Within rev-vdW-DF2, YGe3 (space group Cmcm, no. 63) is found to have a volume of 21.3 Å³/atom. CaMgCu (space group P4/nmm) was studied in HSE06 hybrid DFT (remark: doubtful: it includes the strain energy of another functional's geometry), where its energy of formation equals -0.08 eV/atom. Ti2TaIn (space group P4/mmm, no. 123) was studied in optB88-vdW (remark: doubtful: it includes the strain energy of another functional's geometry), where its energy of formation equals -0.12 eV/atom. MgGa2 (space group C2/c, no. 15) was studied in PET-MAD-S 1.6 (machine-learned potential), where its energy of formation equals -0.05 eV/atom. Experiment gives MgGa2 (phase not stated) a formation enthalpy of -34.2 kJ/mol, or -0.11815 eV/atom (referred to solid Mg and solid Ga). BeAlGaTe3Se (space group P1) was studied in DFT (PBEsol), where its hole mass (harmonic mean over directions) equals 0.273 m_e, its shear modulus (Hill average) equals 25.57 GPa, its Young's modulus (Hill average) equals 63.30 GPa, its highest zone-centre vibration of the computed cell equals 472.6 cm⁻¹, its energy of mixing from BeAl2Te3Se and BeGa2Te3Se in the P1 structure equals 1.951 meV/atom and its Poisson's ratio (Hill average) equals 0.238. Nb3Ru4Cu (space group I4/mmm, no. 139) was studied in r2SCAN+SOC, where its theoretical band gap equals 0.00 eV. dimolybdenum nitride (space group R-3m, no. 166) was studied in DFT (PBEsol), where its phonon-limited resistivity at 300 K equals 29.0 μΩ cm. Within MACE-MPA-0+D3(BJ) (machine-learned potential), TiZrSnS6 (space group Cm, no. 8) is found to have a lowest optical phonon at the zone centre (negative if imaginary) of -32.39 cm⁻¹. CuCdAlS3 (space group Cm) was studied in r2SCAN meta-GGA, where its mean electron mass equals 0.21 m_e. Within SevenNet-0 (machine-learned potential), YMg2SbO6 (space group R3, no. 146) is found to have an energy of formation of -2.54 eV/atom. Within HSE06 hybrid DFT, LuTl2InCl6 (space group R3, no. 146) (at the lattice parameters of ScTl2InCl6) is found to have a theoretical smallest direct gap of 4.208 eV. Rb2PdF3Cl (space group Amm2, no. 38) (at the lattice parameters of K2PdF3Cl) was studied in r2SCAN meta-GGA, where its theoretical smallest direct gap equals 1.855 eV. Within SCAN+rVV10, Al2Ga2N3As (space group P3m1, no. 156) (remark: doubtful: the cell isn't fully relaxed) is found to have a volume of 13.4 Å³/atom. monoclinic indium orthoniobate (2 GPa) was studied in r2SCAN meta-GGA (remark: without LO-TO splitting), where its top optical phonon equals 817 cm-1. When InNbO4 (P2/c) at ambient pressure is measured, the highest zone-centre phonon is 817 cm⁻¹ (powder, Raman spectroscopy). Within PET-OMAD-S (machine-learned potential), MgZn7S7Se (space group P3m1, no. 156) is found to have a volume of 20.0 Å³/atom. delafossite PdCoO2 (space group R-3m) (+1.2% shear strain between [11-20] and [1-100]) was studied in DFT (PBEsol), where its electron-phonon coupling constant λ equals 0.053 and its electrons' mean free path at 300 K equals 48.07 nm. Mo3Rh2Ni (space group P-6m2) was studied in DFT (PBEsol) (remark: without LO-TO splitting), where its top optical phonon equals 246 cm-1. caesium nitrite (space group Cm, no. 8) was studied in r2SCAN meta-GGA (remark: doubtful), where its hole mass (harmonic mean over directions) equals 3.609 m_e. Within DFT (PBEsol), LaRuBN (space group P4/nmm) is found to have an energy of formation of -0.97 eV/atom. Within r2SCAN meta-GGA, CsCl-type YAg is found to have a density of states within about 0.4 eV of the Fermi level of 0.657 states/eV per atom. Within B3PW91, magnesium orthogermanate (space group Imma, no. 74) (at the lattice parameters of Mg2SiO4) is found to have a theoretical smallest direct gap of 5.587 eV. In the lab, Mg2GeO4 (spinel, Fd-3m) shows an optical gap of 5.1 eV (film, spectroscopic ellipsometry). ScInSe2 (space group P6_3/mmc, no. 194) was studied in DFT (PBEsol), where its bulk modulus equals 47 GPa. Cu2SnGeO6 (space group Pmm2, no. 25) was studied in r2SCAN+D3(BJ) (remark: not the ground state; doubtful: two programs disagree under rVV10), where its volume equals 11.9 Å³/atom. Within r2SCAN meta-GGA, In4P2NSb (space group P3m1, no. 156) (remark: without LO-TO splitting) is found to have a top optical phonon of 518 cm-1.